Computed values

## Ca₃Mg₂Fe(CO₃)₆ [P-1]
HSE06 results
computed E_g: 4.10 eV

## Sc₂TiO₅ [Cmc2₁]
r2SCAN results
formation energy: -3.66 eV per atom

## scheelite-type yttrium orthovanadate
derived from the RPA on formation and cohesion (on r2SCAN's orbitals) results
RPA formation energy per O atom: -4.73 eV

## PrFeCo4 [P-6m2]
r2SCAN results
V/N: 14.7 Å^3/atom

## C₃H₉O₃NS [P2₁2₁2₁]
r2SCAN+D4 results
lattice energy: 309.7 kJ/mol

## ScAsS [P4/nmm]
G0W0@HSE06 with spin-orbit coupling results
G0W0 class margin: 1.11 eV

## FeO [Immm]
r2SCAN+U results
remark: the magnetic order is undecided
magnetic moment per atom: 0.00 μB/atom

## Ag2GeTeS2 [Cmc21]
r2SCAN results
formation energy: -0.22 eV per atom

## PtVO₄ [Cmmm], start: HSE06
DFT (HSE06) results
HSE06 starting-point band gap for G0W0: 1.31 eV

## CdSc₂O₄ [Fd-3m]
diffusion Monte Carlo on cohesion (with LDA's fixed nodes) results
cohesive energy E_coh from diffusion quantum Monte Carlo: 5.95 eV per atom

## BeAl₂SiN₄ [I-42m]
r2SCAN results
calculated density: 3.25 g cm⁻³
energy relative to competing phases: 50 meV atom⁻¹
cohesive energy per atom: 5.82 eV per atom

## Cs2B12H12 [Fm-3]
r2SCAN results
V/N: 13.8 Å^3/atom
measured: volume = 13.80 Å³/atom (diffraction)

## Mg₃HgTe₄ [P-43m]
r2SCAN+rVV10 results
formation energy: -0.80 eV per atom

## Sc₅Zr₃N₈ [R-3m]
r2SCAN results
K_0: 231 GPa

## Ba2V2O7 [P-1]
r2SCAN+U results
K_0: 47 GPa

## FeN [F-43m]
r2SCAN+rVV10 results
formation energy: -0.19 eV per atom

## tetragonal SrC2 [I4/mmm]
r2SCAN results
V/N: 19.1 Å^3/atom
measured: volume = 19.09 Å³/atom (diffraction)

## Ruddlesden–Popper Sr₃Ti₂O₇
r2SCAN+rVV10 results
V/N: 12.8 Å^3/atom
measured: volume = 12.92 Å³/atom (diffraction)

## AcVO₄ [I4₁/a]
r2SCAN results
magnetic moment per atom: 0.00 μB/atom

## pyrophanite (manganese titanate) [R-3]
r2SCAN+U results
formation energy: -2.84 eV per atom
measured: formation enthalpy = -1358.6 kJ/mol (pyrophanite, 298.15 K)

## Li₂SnF₆ (lithium hexafluorostannate) [P-31m]
r2SCAN results
formation energy: -2.99 eV per atom

## Na₁₃Pb₂ [P-1], (11-2) surface
r2SCAN results
work function: 2.91 eV

## BaMo3O10 [P21/c]
r2SCAN results
V/N: 13.9 Å^3/atom

## Ca₂PH [R-3m]
diffusion Monte Carlo on cohesion (with LDA's fixed nodes, against r2SCAN) results
ΔE_coh (DMC − DFT): -0.22 eV per atom